Simulation summary

1. Ag2In3 (space group P-3m1): DFT (r2SCAN) mean atomic volume 23 A^3/atom
2. trigonal Sn2Cu (space group P-3m1, No. 164): DFT-PBE theoretical bandgap energy 0.0 eV
3. trigonal Ni2Ga3 (space group P-3m1, No. 164): AM05 DOS within ~0.2 eV of E_F 0.270 states/eV per atom
4. zinc-blende boron nitride: DFT-PBE conduction-band effective mass 0.39 mₑ
5. orthorhombic silicon disulfide, +1.2% axial strain in the [100] direction: HSEsol theoretical bandgap energy 3.7 eV
6. 2H-CuInO2 (space group P63/mmc): DFT-PBEsol elastic stiffness constant C33 337.6 GPa, elastic stiffness constant C44 17.17 GPa, ν (Hill average) 0.376, polycrystalline longitudinal sound velocity 5.364 km/s, polycrystalline transverse sound velocity 2.394 km/s, θ_D from elastic constants 336.2 K
7. wurtzite indium nitride (space group P63mc, No. 186), +1.2% (0001) biaxial strain: DFT-PBEsol Voigt–Reuss–Hill shear modulus 54.47 GPa, polycrystalline Young's modulus (Hill) 142.9 GPa, elastic stiffness constant C11 207.2 GPa, elastic stiffness constant C12 97.30 GPa, elastic stiffness constant C13 83.13 GPa, elastic stiffness constant C33 202.0 GPa; vs measured: InN (P63mc): C11 225 GPa (film, grazing-incidence inelastic x-ray scattering), C13 108 GPa (film, grazing-incidence inelastic x-ray scattering), C33 265 GPa (film, grazing-incidence inelastic x-ray scattering); unstrained InN (wurtzite, P63mc): C12 104 GPa (300 K)
8. tetragonal LaAl4 (space group I4/mmm, No. 139), at the lattice parameters of SrAl4: DFT-PBEsol phonon-limited basal-plane resistivity at room temperature 28.30 μΩ·cm, ρ_c (phonon-limited, 300 K) 21.89 μΩ·cm, dimensionless electron–phonon coupling λ_el-ph 0.535, electron mean free path λ (300 K) 5.894 nm
9. zinc-blende ZnS (space group F-43m, No. 216), pressurized to 5 GPa: LDA+U theoretical bandgap energy 2.6 eV; vs measured: ZnS (sphalerite, F-43m) at ambient pressure: band gap 3.6 eV
10. calcite CaCO3 (space group R-3c), at 20 GPa: GLLB-SC (remark: doubtful) conduction-band effective mass 3.11 mₑ
11. φ-AgIn2, +1% (001) biaxial strain: DFT-PBEsol unit cell dimension a 6.895 Å, unit-cell parameter c 5.556 Å, density 8.486 g/cm³, mean nearest-neighbour distance 2.897 Å, minimum first-shell distance around Ag 2.778 Å, maximum first-shell Ag–neighbour separation r_max 2.957 Å; vs measured: unstrained AgIn2 (γ, CuAl2 type (C16), I4/mcm): a = 6.87, c = 5.6 Å
12. cubic ordered Ti0.5Zr0.5Ni (space group Fm-3m, No. 225): DFT (r2SCAN) DOS within ~0.2 eV of E_F 1.193 states/eV per atom, mean Fermi velocity ⟨v_F⟩ 3.316 10⁵ m/s
13. tetragonal Hf2TiTaN4 (space group I-4m2, No. 119): DFT-PBEsol (remark: without LO-TO splitting) top zone-centre optical mode 577 cm^-1
14. cubic LiGa2Ge (space group Fm-3m, No. 225): PET-MAD-S 1.6 (machine-learned potential) mean atomic volume 18 A^3/atom
15. rhombohedral sodium yttrium sulfide (space group R-3m, No. 166): PET-OMAD-S (machine-learned potential) bulk modulus B 47 GPa
16. tetragonal Tl2InGaSe4 (space group I-42m, No. 121): DFT-PBEsol directionally averaged hole effective mass (harmonic mean) 0.447 mₑ, Voigt–Reuss–Hill shear modulus 14.86 GPa, polycrystalline Young's modulus (Hill) 38.49 GPa, frequency of the highest optical mode at Γ in the computed cell 247.7 cm^-1, mixing energy relative to TlInSe2 and TlGaSe2 in the I4/mcm structure 1.182 meV per atom, ν (Hill average) 0.295
17. Mg3Be (space group P63/mmc): DFT-PBE formation energy from the elements 0.2 eV per atom
18. cadmoselite (cadmium selenide), pressurized to 3 GPa: WC directionally averaged hole effective mass (harmonic mean) 0.172 mₑ; vs measured: CdSe (P63mc) at ambient pressure: hole mass 0.6 m_e
19. β-cristobalite-type germanium dioxide (space group I-42d, No. 122): DFT (LDA) theoretical bandgap energy 3.7 eV; vs measured: GeO2 (rutile, P42/mnm): band gap 4.68 eV (10 K, optical absorption)
20. B1 magnesium oxide: HSE06@PBE theoretical E_g (direct) 6.467 eV; vs measured: band gap 7.8 eV (rock-salt, approximate)
21. L10 PdZn: DFT-PBEsol mean atomic volume 14 A^3/atom; vs measured: volume 14.06 Å³/atom (diffraction)
22. fluorite calcium fluoride, pressurized to 10 GPa: PET-MAD-S 1.6 (machine-learned potential) lattice thermal conductivity at room temperature, averaged over x, y and z 19.28 W m⁻¹ K⁻¹, lattice thermal conductivity (κ_xx + κ_yy + κ_zz)/3 at room temperature with one isotope per element 19.47 W m⁻¹ K⁻¹; vs measured: CaF2 (Fm-3m) at ambient pressure: thermal conductivity 9.7 W/(m K)
23. orthorhombic boron antimonide (space group Fmm2, No. 42): hybrid DFT (HSE06) theoretical bandgap energy 0.0 eV
24. cubic palladium (space group Fm-3m, No. 225): DFT-PBEsol unit cell dimension a 3.880 Å, density 12.10 g/cm³, mean nearest-neighbour distance 2.743 Å; vs measured: a = 3.889 Å (powder, X-ray diffraction), density 12 g/cm³ (cubic, 293 K)
25. antifluorite Li2Se (space group Fm-3m), +2% biaxial strain in the (111) plane: DFT-PBEsol strain energy per atom 3.077 meV per atom, mean in-plane stress (negative in compression) 1.506 GPa
26. trigonal HfTi3Al2C2 (space group P3m1, No. 156): DFT-PBEsol mean atomic volume 14 A^3/atom
27. cubic NbCu2Al (space group Fm-3m, No. 225): DFT (LDA) mean atomic volume 13 A^3/atom
28. trigonal BaMg2Sb2 (space group P-3m1, No. 164): PET-MAD-S 1.6 (machine-learned potential) mean atomic volume 33 A^3/atom; vs measured: volume 31.92 Å³/atom (diffraction)
29. tetragonal Al3As2Sb (space group I-4m2, No. 119): DFT (LDA) formation energy from the elements -0.3 eV per atom
30. zinc-blende aluminum arsenide (space group F-43m, No. 216), (111) plane strained biaxially by +2%, remaining dimensions unchanged: GW (G₀W₀@PBEsol) theoretical bandgap energy 1.9 eV; vs measured: unstrained AlAs (cubic, F-43m): band gap 2.16 eV (indirect)
31. Mg2HgSSe2 (space group I-4m2): PBEsol+D3 conduction-band effective mass 0.14 mₑ
32. L12 YIn3, pressurized to 2 GPa: DFT-PBEsol dimensionless electron–phonon coupling λ_el-ph 0.425, electron mean free path λ (300 K) 10.44 nm